Computed values

According to DFT-HSE06, Ni₂Pd₄Si₅Ge₃ (Cm) has a calculated band gap of 0.0 eV.
At the DFT-r2SCAN level, the Sn₂Pb₂S₃Te(100) surface (P1̄) (20.7 Å thin film) (remark: doubtful: the cells may differ in a second way, such as a distortion that only some of them made, so their differences needn't come from the stated change) shows an electron affinity of 4.2 eV.
At the rev-vdW-DF2 level, a (101̄0)-oriented film of BiInO₂ (approximately 9 Å thick, indexed in the ordered unit cell, with As on the outermost Bi sites) shows a density of states within about 0.2 eV of the Fermi level of 0.259 states/eV per atom.
According to DFT-r2SCAN, Cd substituting for Mg in CaMgIn (I4/mmm) (1 in 10) has a density of states within about 0.4 eV of the Fermi level of 0.561 states/eV per atom.
At the vdW-DF2 level, the point defect Zn_Al (site 2 of 4) in Al₄Ni₃Co₂Ti (P4mm) (25% Zn-doped) shows a density of states within about 0.4 eV of the Fermi level of 0.625 states/eV per atom.
At the PBEsol+DMFT level, the (101) surface of SrRu2Ge2 (I4/mmm) (4.0 Å film) shows a largest lasting moment of a d shell in the paramagnet of 0.226 μB, a largest instantaneous moment of a d shell of 1.471 μB and a mass enhancement of the quasiparticles of 1.266.
At the DFT-r2SCAN level, the point defect Ir_Ti in barium titanium oxide (BaTiO₃) (Amm2) (site fraction 1/6) shows a net spin moment of the cell of 1 μB and a largest spin moment on one atom of 0.489 μB.
At the DFT-r2SCAN level, the point defect P_Si (site 10 of 10) in SnSi₁₀C (Pm) (site fraction 1/40) shows a lattice constant a of 6.584 Å, a lattice constant b of 3.777 Å, a lattice constant c of 9.252 Å, a mean distance from the doped site to its 4 nearest neighbours of 2.304 Å and a change in volume per atom of -0.348 %.
According to SevenNet-l3i5 (machine-learned potential), InSeO₃F (P1̄) has a bulk modulus of 33 GPa.
According to DFT-PBEsol, the point defect V_Sb⁰ (site 2 of 3) in Al₄AsSb₃ (I4̄2m) (relative to the pure elements, supercell of 32 atoms) has a formation energy of 3.3 eV.
At the DFT-HSE06 level, the (110) surface of AgCu3 (P4/mmm) (9.5 Å film) shows a density of states within about 0.2 eV of the Fermi level of 0.200 states/eV per atom.
According to DFT-r2SCAN, the CdAg₂SiS₃Se(010) surface (Cm) (11.7 Å thin film) has a surface energy of 0.4 J/m².
According to DFT-HSE06, PbPd₃Mg₂ (C2/m) has a density of states within about 0.4 eV of the Fermi level of 0.299 states/eV per atom.
According to DFT-HSE06, the In₅Ni₆Mg(100) surface (C2/m) (13.1 Å thin film) has a calculated band gap of 0.0 eV.
Experiment gives undoped AgC4NH3I (P-1) an optical gap of 2.92 eV (powder, diffuse reflectance). At the DSH level, the point defect Ga_C (site 3 of 4) in AgC₄NH₃I (P1̄) (site fraction 1/16) (remark: doubtful) shows a calculated widest gap near the Fermi level of 2.612 eV.
According to DFT-r2SCAN, the point defect Ga_Pt (next to 8 Cu and 4 Mo) in Cu₃Pt₂Mo₃ (P4̄m2) (site fraction 1/8) has a density of states within about 0.4 eV of the Fermi level of 0.574 states/eV per atom.